We ran r2SCAN+rVV10+SOC on Ni<sub>2</sub>RhTa (P4/mmm) and found that its volume is 12.7 Å3/atom.

We ran LDA on AlNbO<sub>4</sub> (Pnc2) (+1.6% uniaxial strain along [100]) and found that its volume is 9.9 Å3/atom.

When RbLiSO4 (F-43m) is calculated with SevenNet-0 (machine-learned potential), the volume is 17.0 Å3/atom. As measured, RbLiSO4 (P21/c) has a volume of 15.06 Å³/atom (diffraction).

When Cs<sub>2</sub>F<sub>5</sub>MoO (I4mm) is calculated with LDA, the volume is 18.2 Å3/atom.

We ran LDA on LiO (C2/m) (-3.6% uniaxial strain along [010]) and found that its volume is 8.5 Å3/atom. In experiments on unstrained LiO (P63/mmc), the volume is 8.37 Å³/atom (diffraction).

When CaIr<sub>2</sub>ScTa (I-4m2) is calculated with r2SCAN, the volume is 20.9 Å3/atom.

We ran rev-vdW-DF2 on 2H-MoTe<sub>2</sub> (+1% biaxial strain in the (0001) plane) and found that its volume is 25.9 Å3/atom. In experiments on unstrained MoTe2 (P63/mmc), the volume is 24.96 Å³/atom (diffraction).

We ran PBEsol on Al<sub>3</sub>BInSb<sub>5</sub> (Imm2) and found that its volume is 27.7 Å3/atom.

When Na2Te (P4/nmm) is calculated with HSE06, the volume is 29.9 Å3/atom. Experiment gives Na2Te (Fm-3m) a volume of 32.60 Å³/atom (diffraction).

We ran rigid-ion Morse (force field) on O<sub>9</sub>SnSr<sub>3</sub>Ti<sub>2</sub> (P-3m1) and found that its volume is 12.5 Å3/atom.

We ran HSE06 on CuZr<sub>4</sub> (I4/mmm) and found that its volume is 20.9 Å3/atom.

We ran r2SCAN on CdNi<sub>4</sub>Yb (F-43m) (-2% biaxial strain in the (111) plane) and found that its volume is 13.5 Å3/atom.

We ran vdW-DF-cx on ZrSb2O6F2 (P-3m1) and found that its volume is 15.0 Å3/atom.

When K<sub>4</sub>LiNa<sub>3</sub>S<sub>2</sub>Se<sub>2</sub> (Fmm2) is calculated with PET-OMAD-S (machine-learned potential), the volume is 25.9 Å3/atom.

We ran r2SCAN on MgZnSeS (P1) (-2.4% biaxial strain in the (001) plane) and found that its volume is 21.6 Å3/atom.

We ran HSE12s on Hf2GeN (P63/mmc) and found that its volume is 15.2 Å3/atom.

We ran r2SCAN+D3(BJ)-ATM on BaO<sub>4</sub>PtRb<sub>2</sub> (I-4m2) and found that its volume is 18.4 Å3/atom.

We ran r2SCAN on HfZr3O8 (C222) and found that its volume is 14.3 Å3/atom.

We ran MACE-MPA-0 (machine-learned potential) on BaRh<sub>2</sub>Si (R-3m) and found that its volume is 22.4 Å3/atom.

We ran HSE06 on NiCu4 (I4/m) (+2.4% biaxial strain in the (001) plane) and found that its volume is 11.8 Å3/atom.

We ran HSE06 on Sr5CaSn2O2 (I4/mmm) and found that its volume is 26.5 Å3/atom.

We ran MACE-MPA-0 (machine-learned potential) on COTi<sub>4</sub> (P2/m) and found that its volume is 12.6 Å3/atom.

When Ge6SSeTe4 (P3m1) is calculated with rVV10, the volume is 27.2 Å3/atom.

We ran r2SCAN on AlCuSe<sub>2</sub> (P4<sub>2</sub>/m) and found that its volume is 26.4 Å3/atom. Experimentally, AlCuSe2 (I-42d) has a volume of 21.54 Å³/atom (diffraction).